LDA run on Ta6VSiC4 (P-6m2, hexagonal) finished: net magnetization = 0.10 Bohr magnetons per atom
vdW-DF-cx run on ordered Ga0.5Al1.5S3 (R-3, rhombohedral) finished: average electron effective mass = 0.24 m0
rev-vdW-DF2 run on molybdenum dioxide (P-3m1, trigonal) finished: atomic volume = 11.6 Å³ per atom; vs experiment: MoO2 (P21/c): volume 10.96 Å³/atom (diffraction)
PET-MAD-S 1.6+D3(BJ) (machine-learned potential) run on AlBNSb (P-6m2, hexagonal) finished: incompressibility = 66 GPa
PBEsol run on CaPtCdSn (Amm2, orthorhombic), (010)-plane biaxial strain: -1.5% (remark: doubtful: the k-mesh, or the interpolation on it, may be too coarse) finished: density of states N(E) averaged over approximately EF ± 0.2 eV = 0.322 states/eV per atom
PBE+D3 run on LiMg2 (P-3m1, trigonal), uniaxial strain ∥ [11-20]: +2.25% finished: density of states N(E) averaged over approximately EF ± 0.2 eV = 0.406 states/eV per atom
PBEsol run on YScN2 (C2/m, monoclinic) finished: energy relative to the Cm ordering = -3.463 meV per atom
LDA run on TiMo (R-3m, rhombohedral) finished: density of states N(E) averaged over approximately EF ± 0.2 eV = 1.165 states/eV per atom, structural energy difference relative to the Cmme form = 183.6 meV per atom
HSE06@PBE run on rock-salt lead telluride (Fm-3m, cubic), ε = +2% along [001], all other strain components zero finished: computed lowest direct band-gap energy E_dir = 1.169 eV; vs experiment: unstrained PbTe (rocksalt, Fm-3m): smallest direct gap 0.32 eV (300 K, direct)
LDA run on ScGe2SbSe5 (P3m1, trigonal) (remark: doubtful: it includes the strain energy of another functional's geometry) finished: formation energy from the elements = -0.63 eV per atom
GFN1-xTB (tight binding) run on Ga3Al4P7 (R3m, rhombohedral), R3m-type order, 29% pairs of dissimilar atoms finished: atomic volume = 21.8 Å³ per atom
PBEsol run on VNbS4, sheet, +4% biaxial strain in its plane finished: density of states N(E) averaged over approximately EF ± 0.2 eV = 0.649 states/eV per atom, spin polarization around the Fermi energy = -38.62 %, maximum spin magnetic moment on a single atom = 0.727 μ_B
mBJ run on Na2Zn2O3 (P21/c, monoclinic), (100) in-plane biaxial strain of -3.6%, no out-of-plane cell relaxation finished: computed lowest direct band-gap energy E_dir = 3.274 eV
RPBE run on Fe (Fm-3m) (remark: doubtful) finished: C44 = 238.8 GPa, VRH Poisson's ratio = 0.239, aggregate compressional wave velocity VP = 7.463 km/s, isotropic aggregate VS = 4.369 km/s, Debye temperature ΘD from the average sound velocity = 659.1 K; vs experiment: Fe (Im-3m): longitudinal speed of sound 5920 m/s, or 5.92 km/s (acoustic wave velocities), transverse speed of sound 3230 m/s (from measured elastic properties); Fe (phase not stated): Debye temperature 470 K (low-temperature limit, approximate); Fe (α, bcc, Im-3m): Poisson's ratio 0.28
WC run on B1 calcium sulfide, under 2 GPa pressure finished: computed band gap = 2.57 eV; vs experiment: CaS (Fm-3m) at ambient pressure: band gap 4.41 eV
revTPSS run on AuBiSe2 (R-3m, rhombohedral) (remark: doubtful: it includes the strain energy of another functional's geometry) finished: formation energy from the elements = -0.09 eV per atom
r2SCAN run on Li3Al2 (R-3m, rhombohedral), (11-20)-plane biaxial strain: +2.4% finished: (11-20) out-of-plane strain = -0.256 %
PBE run on Tm6Fe6P17 (I-43m) finished: formation energy from the elements = -0.64 eV per atom
PBEsol run on YScAlN3 (C2/c) finished: hole effective mass mh* harmonically averaged over directions = 0.376 m0, energy relative to the Imm2 ordering = 7.126 meV per atom
PBE run on BAl3N4 (P-43m, cubic) finished: computed lowest direct band-gap energy E_dir = 3.363 eV
PET-OMat-S+D3(BJ) (machine-learned potential) run on InGaAl2P4 (R3m, rhombohedral) finished: atomic volume = 21.5 Å³ per atom
SevenNet-l3i5 (machine-learned potential) run on NaSbSeTe, sheet, -2.4% uniaxial strain along a shortest lattice vector finished: energy relative to the unstrained structure = 1.884 meV per atom, uniaxial stress (tension positive) = -1.059 N/m
PBE run on TaNbO5 (C2/m, monoclinic), C2/m-type order, 100% pairs of dissimilar atoms finished: atomic volume = 18.3 Å³ per atom
GW (G0W0@PBE) run on zinc-blende Si0.5Sn0.5 finished: computed lowest direct band-gap energy E_dir = 1.255 eV
PBEsol run on TiVO4 (I41md, tetragonal), (001)-plane biaxial strain: +0.75% finished: a-axis length = 6.492 Å, length of lattice vector c = 5.770 Å, density = 4.447 g cm⁻³, average nearest-neighbor distance ⟨dNN⟩ = 1.856 Å, distance from oxygen to the closest atom in its first coordination shell = 1.843 Å, maximum first-shell bond length around oxygen = 2.054 Å
SevenNet-0 (machine-learned potential) run on ScAlB2N4 (P3m1, trigonal) (remark: without LO-TO splitting) finished: maximum zone-center phonon frequency (no LO-TO splitting) = 1173 cm^-1
PBEsol run on Zn2NBr (P3m1, trigonal) (remark: doubtful: it includes the strain energy of another functional's geometry) finished: formation energy from the elements = -0.21 eV per atom
rigid-ion Morse (force field) run on ordered Mg0.5Zn0.5O (P4/mmm, tetragonal), (001)-plane biaxial strain: -0.75% finished: atomic volume = 9.2 Å³ per atom
r2SCAN run on EuAgAs (P63/mmc, hexagonal) (remark: doubtful: the cell isn't fully relaxed) finished: atomic volume = 23.5 Å³ per atom; vs experiment: volume 23.86 Å³/atom (diffraction)
r2SCAN run on wurtzite aluminum arsenide (P63mc, hexagonal), lattice parameters set to GaAs values finished: Voigt–Reuss–Hill shear modulus = 43.85 GPa, Young's modulus E in the Hill approximation = 110.7 GPa, C11 = 142.6 GPa, C12 = 53.00 GPa, C13 = 36.30 GPa; vs experiment: unstrained AlAs (F-43m): shear modulus 44 GPa, Young's modulus 116 GPa
PBEsol run on ordered CdS0.5Se0.5 (R3m, rhombohedral) finished: average electron effective mass = 0.07 m0
vdW-DF-cx run on Ba2ZrSnO6 (P4/mmm, tetragonal) (remark: doubtful: it includes the strain energy of another functional's geometry) finished: formation energy from the elements = -3.02 eV per atom